DFT results

[r2SCAN0+SOC] WNa₂O₂F₄ [C2/m]: volume = 14.9 Å³/atom [expt.: WNa2O2F4 (Pbcn): volume = 13.99 Å³/atom (diffraction)]
[revTPSS] ordered In₀.₄Ga₀.₆Sb₀.₂As₀.₈ [R3m] (remark: doubtful: it includes the strain energy of another functional's geometry): formation energy = -0.16 eV/atom
[HLE17] ordered Ge₀.₅Si₀.₅C [P4̄m2]: computed smallest direct gap = 2.527 eV
[r2SCAN+rVV10] ordered ZrS₀.₅Se₁.₂₅Te₀.₂₅ [P3m1]: density of states within about 0.4 eV of the Fermi level = 0.198 states/eV per atom
[evGW0@r2SCAN] CdSrBaF₆ [Imm2]: computed smallest direct gap = 8.551 eV
[hybrid DFT (HSE06)] RhYPO [P4/nmm]: computed band gap = 0.00 eV
[DFT-PBEsol] Al₃ZnRu₂ [Cmmm] (remark: without LO-TO splitting): highest zone-center phonon = 366 cm-1
[DFT (LDA)] half-Heusler BiPdSc: formation energy = -0.91 eV/atom
[HISS] SrEuIr4Ge4 [Cmmm]: magnetic moment = 0.71 μB/atom
[PET-OMat-S (machine-learned potential)] FeVSb [F4̄3m]: longitudinal speed of sound in a polycrystal = 5.437 km/s, transverse speed of sound in a polycrystal = 2.791 km/s, elastic Debye temperature = 368.2 K
[DFT-PBEsol] Cu2MnSnTeSe3 [Cm]: volume = 24.1 Å³/atom
[r2SCAN+D3(BJ)] CuCNSe [P6₃mc] (remark: doubtful): electron effective mass = 0.98 m_e
[r2SCAN+rVV10] InNiRhHg [F4̄3m]: density of states within about 0.2 eV of the Fermi level = 0.604 states/eV per atom, mean Fermi velocity = 4.719 10⁵ m/s
[r2SCAN+D3(BJ)-ATM] LuYBa₂O₅ [P1]: formation energy = -3.41 eV/atom
[OFR2] Hf₂La₂O₇ [C2/m] (remark: doubtful): hole mass (harmonic mean over directions) = 1.814 m_e
[hybrid DFT (HSE06)] Pd₂TlRbCs₂S₄ [Cm]: computed band gap = 2.20 eV